Simulation summary

Task: estimate the r2SCAN meta-GGA result for a substitutionally disordered alloy of Al$_{0.367}$In$_{0.633}$N (space group #186).
Answer: average volume per atom 13.5 Å3/atom

Task: estimate the r2SCAN meta-GGA result for Nb$_5$SrSe$_8$ (space group #12).
Answer: average volume per atom 21.0 Å3/atom

Task: estimate the r2SCAN meta-GGA result for zircon-type CrTbO$_4$.
Answer: average volume per atom 13.3 Å3/atom
Experiment gives it a volume of 13.48 Å³/atom (diffraction).

Q: What does r2SCAN meta-GGA give for CaTe$_3$O$_8$ (space group #15)?
A: The average volume per atom is 13.5 Å3/atom.
When it is measured, the volume is 13.37 Å³/atom (diffraction).

Q: What does r2SCAN meta-GGA give for cubic ZrP$_2$O$_7$ (space group #205)?
A: The average volume per atom is 15.2 Å3/atom.
As measured, it has a volume of 14.02 Å³/atom (diffraction).

Task: estimate the r²SCAN+U result for MoGaO$_4$ (space group #109).
Answer: average volume per atom 10.6 Å3/atom

Task: estimate the r2SCAN meta-GGA result for a substitutionally disordered alloy of FeSi$_{0.5}$Al$_{0.5}$ (space group #221).
Answer: average volume per atom 10.8 Å3/atom

Q: What does r2SCAN meta-GGA give for a substitutionally disordered alloy of ScInGe$_2$O$_7$ (space group #12)?
A: The average volume per atom is 12.7 Å3/atom.

Task: estimate the r²SCAN+rVV10 result for PdSO$_3$ (space group #12).
Answer: average volume per atom 13.9 Å3/atom

Q: What does r2SCAN meta-GGA give for B2 ZnYb (space group #221)?
A: The average volume per atom is 22.3 Å3/atom.
When it is measured, the volume is 23.90 Å³/atom (diffraction).

Q: What does r2SCAN meta-GGA give for a random alloy of Zr0.733Ti0.267N (space group Fm-3m)?
A: The average volume per atom is 11.4 Å3/atom.

Q: What does r²SCAN+rVV10 give for SnS (space group #36)?
A: The average volume per atom is 24.7 Å3/atom.
When SnS (Pnma) is measured, the volume is 24.19 Å³/atom (diffraction).

Task: estimate the r²SCAN+U result for a substitutionally disordered alloy of Ni$_{0.5}$Zn$_{0.5}$Cr$_2$O$_4$ (space group #227).
Answer: average volume per atom 10.3 Å3/atom

Task: estimate the r2SCAN meta-GGA result for LaP$_5$O$_{14}$ (space group #14).
Answer: average volume per atom 13.3 Å3/atom

Task: estimate the r2SCAN meta-GGA result for SrSnS3 (space group Pnma).
Answer: average volume per atom 23.0 Å3/atom

Task: estimate the r²SCAN+rVV10 result for PdTeSe4 (space group C2/m).
Answer: average volume per atom 24.9 Å3/atom

Q: What does r²SCAN+rVV10 give for Bi$_2$GeS$_4$ (space group #166)?
A: The average volume per atom is 24.3 Å3/atom.

Q: What does r2SCAN meta-GGA give for β-V$_2$Cu$_3$O$_8$?
A: The average volume per atom is 11.5 Å3/atom.
As measured, it has a volume of 11.40 Å³/atom (diffraction).

Task: estimate the r²SCAN+rVV10 result for Te$_2$SO$_7$ (space group #31).
Answer: average volume per atom 14.2 Å3/atom
In experiments on it, the volume is 14.33 Å³/atom (diffraction).

Task: estimate the r²SCAN+rVV10 result for 1T-PtSe2 (space group P-3m1).
Answer: average volume per atom 21.2 Å3/atom
When it is measured, the volume is 20.18 Å³/atom (diffraction).

Task: estimate the r2SCAN meta-GGA result for Al$_6$Ca$_5$O$_{14}$ (space group #36).
Answer: average volume per atom 12.7 Å3/atom
Experimentally, it has a volume of 12.70 Å³/atom (diffraction).

Task: estimate the r2SCAN meta-GGA result for a substitutionally disordered alloy of La$_{0.75}$Gd$_{1.25}$CuO$_4$ (space group #139).
Answer: average volume per atom 13.4 Å3/atom

Task: estimate the r²SCAN+U result for CrYTeO$_6$ (space group #163).
Answer: average volume per atom 12.3 Å3/atom

Q: What does r2SCAN meta-GGA give for a substitutionally disordered alloy of Ni$_{0.25}$Ir$_{0.75}$Ge (space group #62)?
A: The average volume per atom is 15.1 Å3/atom.